{"formula": "monoclinic SSe5", "sg": "C2", "xc": "HSE06", "calculated direct band gap [eV]": 1.93, "calculated Eg (with SOC) [eV]": 1.73}
{"formula": "triclinic Ag4In2Mg13PbTe20", "sg": "P1", "xc": "HSE06", "calculated direct band gap [eV]": 0.84, "calculated Eg (with SOC) [eV]": 0.66}
{"formula": "monoclinic beryllium zirconium nitride Be4ZrN4", "sg": "C2/c", "xc": "HSE06", "calculated direct band gap [eV]": 3.62}
{"formula": "trigonal AsB7P6", "sg": "P3m1", "xc": "HSE06", "calculated direct band gap [eV]": 3.17, "calculated Eg (with SOC) [eV]": 1.33}
{"formula": "tetragonal lithium cadmium titanium oxide Li2CdTiO4", "sg": "I-42m", "xc": "HSE06", "calculated direct band gap [eV]": 5.34}
{"formula": "orthorhombic BiCdIO2", "sg": "Cmcm", "lab value": "BiCdIO2 (alloy, I4/mmm): band gap 2.52 eV (nanostructure, optical absorption edge)", "xc": "HSE06", "calculated direct band gap [eV]": 2.69, "calculated Eg (with SOC) [eV]": 2.17}
{"formula": "monoclinic bismuth zinc oxide Bi4ZnO9", "sg": "P2/c", "xc": "HSE06", "calculated direct band gap [eV]": 2.36, "calculated Eg (with SOC) [eV]": 2.35}
{"formula": "rhombohedral magnesium molybdenum oxide Mg3MoO6", "sg": "R-3", "xc": "HSEsol", "calculated direct band gap [eV]": 4.09, "calculated Eg (with SOC) [eV]": 3.97, "D_calc [g cm⁻³]": 4.16, "decomposition energy (negative if stable) [meV atom⁻¹]": 56}
{"formula": "hexagonal B9Mg2N9Na4S6Se10Sn6", "sg": "P-6m2", "xc": "HSE06", "calculated direct band gap [eV]": 1.39}
{"formula": "orthorhombic silver tantalum oxide AgTaO3", "sg": "Pnma", "xc": "HSE06", "calculated direct band gap [eV]": 3.37}
{"formula": "LiZn2Al2AsS4", "sg": "C2", "xc": "HSE06", "calculated direct band gap [eV]": 3.73}
{"formula": "MgAl2GeP4", "sg": "Pmn21", "xc": "HSE06", "calculated direct band gap [eV]": 2.49, "calculated Eg (with SOC) [eV]": 2.04}